DFT results

* SrEuS2 (space group R-3m, #166): r2SCAN+U, with Eu²⁺ and U = 5 eV bottom of the unoccupied 4f states (r2SCAN+U) 11.2 eV, highest filled 4f level in r2SCAN+U 0.9 eV
* NaMnGa2O5 (space group P-1, #2): r2SCAN+U formation energy -2.08 eV per atom
* C2N4S2 (space group C2/m): r2SCAN+D3 magnetization M 0.00 μB per atom
* Cs2AuO2I (space group Cmcm): r2SCAN meta-GGA magnetization M 0.00 μB per atom
* K2Cu2TiSe4 (space group P222, #16): r2SCAN meta-GGA magnetization M 0.00 μB per atom
* LiZnPS4 (space group P-42c): r2SCAN+rVV10 formation energy -0.78 eV per atom
* cobalt(II) metavanadate (CoV2O6) (space group P-1, #2): r2SCAN+U magnetization M 0.00 μB per atom [observed: CoV2O6 (C2/m): saturation moment per atom 0.5 μB (powder, in a saturating field, 2 K, SQUID-VSM)]
* BaV3S6Cl2 (space group P321): r2SCAN+rVV10 (remark: the magnetic order is undecided) largest atomic magnetic moment 0.93 Bohr magnetons, μ_0M_s 0.14 T, E(lowest non-FM order) − E(FM) 0.0 meV per magnetic atom
* UTa4C2N3 (space group P63mc, #186): r2SCAN meta-GGA mean atomic volume 11.5 Å³/atom
* Na3Fe4O8 (space group P1): r2SCAN meta-GGA density ρ 3.25 g/cm^3, signed distance to the hull of all other phases (positive above) 53 meV per atom, cohesion energy 4.65 eV per atom
* KSr2CoO4 (space group C2/c, #15): r2SCAN+U largest atomic magnetic moment 2.65 Bohr magnetons, μ_0M_s 0.36 T, E(lowest non-FM order) − E(FM) 1 meV per magnetic atom
* Cs2AgAlC6 (space group Amm2, #38): r2SCAN meta-GGA theoretical electronic band gap 3.20 eV
* NH4PBr4 (space group C2/m, #12): r2SCAN+D4 formation energy -0.49 eV per atom
* cubic cesium trichlorogermanate: r2SCAN+rVV10 theoretical electronic band gap 0.85 eV
* Hg3CrO6 (space group P-1): r2SCAN+rVV10 shear modulus μ 17 GPa, Young's modulus 47 GPa
* RbAu4Sn2 (space group I422, #97): r2SCAN meta-GGA magnetization M 0.00 μB per atom